First-principles data

Q: What does DFT (r2SCAN) give for Ga7N2P2As3 (R3m) (+1.5% biaxial strain in the (0001) plane)?
A: The volume is 19.1 Å3/atom.

Task: estimate the CHGNet 0.3.0+D3(BJ) (machine-learned potential) result for AlSiCN (P3m1) (+1.2% biaxial strain in the (0001) plane).
Answer: volume 10.5 Å3/atom

Q: What does PET-OMat-S (machine-learned potential) give for B4P3Sb (#156) (-0.5% uniaxial strain parallel to [1-100])?
A: The volume is 13.3 Å3/atom.

Task: estimate the PET-MAD-S 1.6 (machine-learned potential) result for LiAgAt2 (#156).
Answer: volume 37.5 Å3/atom

Task: estimate the r2SCAN-L result for LaAg2GeSi (#107) (ε_biax = -1.2% in the (001) plane).
Answer: volume 20.2 Å3/atom

Q: What does r2SCAN+D3(BJ) give for NO2 (#2) (pressure: 4 GPa)?
A: The volume is 10.6 Å3/atom.
In the lab, NO2 (P21/c) at ambient pressure shows a volume of 13.54 Å³/atom (228 K, diffraction).

Task: estimate the DFT (LDA) result for InAl2NP2 (#44) (ε_biax = +1.5% in the (001) plane).
Answer: volume 18.0 Å3/atom

Task: estimate the DFT (PBEsol) result for Ba2In2O5 (#14).
Answer: volume 22.5 Å3/atom
In the lab, Ba2In2O5 (Ima2) shows a volume of 16.97 Å³/atom (diffraction).

Task: estimate the DFT (PBEsol) result for RbYTe2 (#160).
Answer: volume 36.0 Å3/atom

Task: estimate the DFT (r2SCAN) result for PrSF (#129).
Answer: volume 18.1 Å3/atom
Measurements on it find a volume of 18.13 Å³/atom (diffraction).

Q: What does MACE-MPA-0 (machine-learned potential) give for Sr2CaSnTe2Se2 (#10)?
A: The volume is 32.7 Å3/atom.

Task: estimate the DFT (PBEsol) result for Mg2Y3Sc (P4/mmm) (+1.5% uniaxial strain along [100]).
Answer: volume 27.0 Å3/atom